First-principles data

When rosiaite (lead metaantimonate) (+1.5% [1$\bar{1}$00] uniaxial strain) is calculated with GGA-PBEsol, the V/N is 15 A^3/atom. As measured, unstrained PbSb2O6 (P-31m) has a volume of 14.54 Å³/atom (diffraction).

When Mo3 Ta3 W2 (Pmmm) ((001) biaxial strain, ε = -1%) is calculated with GGA-PBEsol, the density of states N(E) averaged over approximately E$_{F}$ ± 0.2 eV is 0.498 states/eV per atom, the ΔE vs. the undeformed cell is 5.061 meV/atom and the mean in-plane stress (negative in compression) is -4.884 GPa.

When As1 S1 Sb1 Te2 (Imm2) is calculated with AM05, the density of states N(E) averaged over approximately E$_{F}$ ± 0.2 eV is 0.590 states/eV per atom.

We ran HSE12 on Al1 Ga3 N3 P1 (Ima2) (remark: doubtful: it includes the strain energy of another functional's geometry) and found that its relative energy vs. R3m ordering is 19.35 meV/atom.

When CH$_{6}$N$_{4}$O$_{4}$ (P2$_{1}$/c) (at p = 8 GPa) is calculated with r²SCAN+D4, the V/N is 7 A^3/atom. Experimentally, CH6N4O4 (P21/c) at ambient pressure has a volume of 9.09 Å³/atom (296 K, diffraction).

We ran HSE06+D3 on strontium indium oxide (SrIn$_{2}$O$_{4}$) (R$\bar{3}$m) and found that its incompressibility is 107 GPa.

We ran PBEsol+SOC on Li2NiO2 (P-3m1) (spins up-up-down) and found that its magnetic moment per atom is 0.1 μB per atom.

We ran rev-vdW-DF2 on Sb3 Te4 (R$\bar{3}$m) (at p = 3 GPa) and found that its V/N is 30 A^3/atom.

When Fe1 Ni1 Pd2 (P4/mmm) ((001) biaxial strain, ε = +2%) is calculated with MACE-MPA-0 (machine-learned potential), the ΔE vs. the undeformed cell is 6.059 meV/atom and the mean in-plane stress (negative in compression) is 3.484 GPa.

We ran r²SCAN on TiNbGa2As2 (P4mm) and found that its enthalpy of formation is -0.5 eV/atom.

When Cr3 Mo3 Si2 (R$\bar{3}$) is calculated with r²SCAN, the lattice parameter along the a axis is 6.660 Å, the c-axis length is 16.24 Å, the ρ is 7.988 g/cm³, the average nearest-neighbour interatomic distance is 2.363 Å, the shortest Mo–X distance (X in the first shell) is 2.371 Å and the maximum first-shell Mo–neighbour separation r$_{max}$ is 2.934 Å.

When As2 Cs1 K1 Zn2 (P$\bar{3}$m1) is calculated with B1WC, the calculated VBM–CBM gap is 1.3 eV.

When Co4PdNi (P-6m2) is calculated with LDA, the magnetic moment per atom is 1.3 μB per atom.

We ran GGA-PBEsol on Ba1 Np1 O3 (Pm$\bar{3}$m) and found that its incompressibility is 131 GPa.

We ran r²SCAN on Co2 Ga1 Ir2 Ti2 Zn1 (P$\bar{4}$m2) and found that its lattice parameter along the a axis is 4.240 Å, its c-axis length is 5.960 Å, its ρ is 11.36 g/cm³ and its average nearest-neighbour interatomic distance is 2.585 Å.

When Lu1 Ni2 (Fd$\bar{3}$m) (lattice fixed to that of ScNi$_{2}$) is calculated with LAK, the magnetic moment per atom is 0.0 μB per atom.

We ran r²SCAN on Fe5 Sc1 (P6/mmm) and found that its magnetic moment per atom is 2.0 μB per atom.

We ran HSE on fcc neptunium dihydride (remark: not the ground state) and found that its V/N is 12 A^3/atom.

When CsTcF6 (R-3m) is calculated with GGA-PBEsol, the enthalpy of formation is -2.3 eV/atom.

When C$_{5}$H$_{3}$BrN$_{2}$O$_{2}$ (P1) (at p = 4 GPa) is calculated with rVV10, the strong-absorption edge at α = 10 × 10⁴ cm⁻¹ is 1.903 eV, the reflectance R at λ = 589 nm is 23.31 %, the real refractive index (589 nm) is 2.591, the k at 589 nm is 0.787, the real refractive index (193 nm) is 1.240 and the k at 193 nm is 0.847.

When Ge2 Nb1 Si4 W2 (Fmm2) (-2.25% [010] uniaxial strain) is calculated with r²SCAN, the maximum first-shell Si–neighbour separation r$_{max}$ is 2.705 Å and the average transverse strain is 0.446 %.

We ran PET-OMAD-S (machine-learned potential) on SrZrO3 (Pnma) (-1.2% uniaxial strain along [100]) and found that its V/N is 14 A^3/atom. Measurements on unstrained SrZrO3 (Pnma) find a volume of 13.79 Å³/atom (diffraction).

When Hf1 O8 Zr3 (P1) ((001) biaxial strain, ε = +0.75%) is calculated with r²SCAN, the V/N is 11 A^3/atom.

We ran r²SCAN+rVV10 on Ag2 As4 Ca3 Sn2 (P$\bar{3}$m1) ((0001) biaxial strain, ε = +1%) and found that its density of states N(E) averaged over approximately E$_{F}$ ± 0.4 eV is 0.134 states/eV per atom, its ΔE vs. the undeformed cell is 2.201 meV/atom and its mean in-plane stress (negative in compression) is 1.425 GPa.

We ran r²SCAN on Ag1 Ti1 (Imma) and found that its V/N is 17 A^3/atom. When Ag1 Ti1 (P4/mmm) is measured, the volume is 17.17 Å³/atom (diffraction).

When Mg1 Zn8 (I4/mmm) is calculated with PET-OMAD-S (machine-learned potential), the incompressibility is 85 GPa.

When Ir1 Pt8 (I4/mmm) is calculated with SevenNet-0 (machine-learned potential), the Hill-averaged shear modulus G$_{H}$ is 46.44 GPa, the aggregate Young's modulus Y (VRH) is 131.1 GPa, the elastic constant C$_{11}$ is 322.9 GPa, the elastic constant C$_{12}$ is 183.7 GPa, the elastic constant C$_{13}$ is 233.3 GPa and the elastic constant C$_{33}$ is 277.5 GPa.

When Ti2 Tl3 (Fdd2) is calculated with GGA-PBEsol, the enthalpy of formation is 0.1 eV/atom.

When Cu1 La2 Ni1 Si4 (Amm2) (+2.4% biaxial strain parallel to (001), zero out-of-plane strain) is calculated with MACE-MPA-0 (machine-learned potential), the ΔE vs. the undeformed cell is 12.45 meV/atom and the mean in-plane stress (negative in compression) is 4.292 GPa.

We ran PET-MAD-S 1.6 (machine-learned potential) on K2 O6 Po1 Zr1 (P4/mmm) (P4/mmm ordering, 67% unlike pairs) and found that its relative energy vs. Fm$\bar{3}$m ordering is 44.73 meV/atom.

We ran r²SCAN+D3(BJ) on As4 O7 S1 (P$\bar{1}$) and found that its calculated minimum direct energy gap is 3.471 eV.

We ran GAM on CdHg3Te4 (Pmn21) and found that its V/N is 39 A^3/atom.